DFT results

trigonal ordered W₀.₂₅Mo₀.₇₅N [P3̄m1] by PET-MAD-S 1.6 (machine-learned potential) -> lowest ω_opt(Γ) (< 0 if imaginary) 83.45 cm⁻¹
trigonal Cd₆S₅Se [P3m1] by PET-MAD-S 1.6 (machine-learned potential) (remark: without LO-TO splitting) -> highest phonon wavenumber at q = 0 (without LO–TO splitting) 298 cm⁻¹
orthorhombic AlBN₂ [Pmc2₁] by LDA (remark: doubtful) -> orientationally averaged effective hole mass (harmonic average) 0.924 m_e
B6P [R-3m] by MACE-MPA-0 (machine-learned potential) -> ΔE_f -0.19 eV/atom [lab value: formation enthalpy -129.7 kJ/mol (298 K, from white phosphorus; uncertainty up to 25 kcal/mol; assumed Debye temperature used, vapour equilibrium)]
Ba3Mg2Zr3Sb10 [Amm2] by PBE -> N(E) within ~0.4 eV of E_F 0.560 states/eV per atom
Ga4PAs3 [Amm2] by PET-MAD-S 1.6 (machine-learned potential) -> V/N 22.2 Å^3/atom
rhombohedral Na₂Li₂OSe [R3̄m] by HSE06@PBE -> computed energy band gap 2.18 eV
orthorhombic Bi₂FeAlO₆ [Pmm2], +2% biaxial strain parallel to (001), zero out-of-plane strain by LDA (remark: not the ground state; doubtful) -> CBM effective mass 2.31 m_e
tetragonal PdHgPb₄ [I422] by rSCAN -> N(E) within ~0.2 eV of E_F 0.392 states/eV per atom
cubic InB₃P₄ [P4̄3m], in the GaB₃P₄ lattice by PBE (remark: doubtful) -> G_VRH 79.11 GPa, Young's modulus (Voigt–Reuss–Hill average) 203.7 GPa, C11 248.5 GPa, C12 115.3 GPa, C44 88.78 GPa, Poisson's ratio (Voigt–Reuss–Hill average) 0.287
tetragonal SrAl₂HfO₆ [P4/mmm], at a pressure of 5 GPa by PBEsol -> ΔV/V -2.272 %
cubic ordered Mg₀.₇₅Zn₀.₂₅O [Pm3̄m], +0.5% [110] uniaxial strain by PBE -> mass density 4.294 g/cm³, nearest-neighbor distance averaged over all atoms 2.132 angstrom, shortest bond length from Zn to its first coordination sphere 2.132 angstrom, longest Zn–X distance (X = first-shell neighbor) 2.141 angstrom, ⟨ε_⊥⟩ -0.110 %
rhombohedral AlGaO₃ [R3̄] by HSE06@PBE -> computed energy band gap 5.88 eV [lab value: AlGaO3 (alloy, R-3c): band gap 6.45 eV (film, XPS energy-loss onset)]
tetragonal Ti₂TaNbRu₄ [P4/mmm], under biaxial strain of +1.6% in the (001) plane by PBEsol -> mean in-plane stress (negative in compression) 3.982 GPa
monoclinic Mg₂Sn₂GeO₈ [C2/m] by MACE-MPA-0 (machine-learned potential) -> ΔE_f -2.06 eV/atom
trigonal Sn₂Si₄C₃Ge₃ [P3m1], at a pressure of 2 GPa by LDA -> N(E) within ~0.4 eV of E_F 0.269 states/eV per atom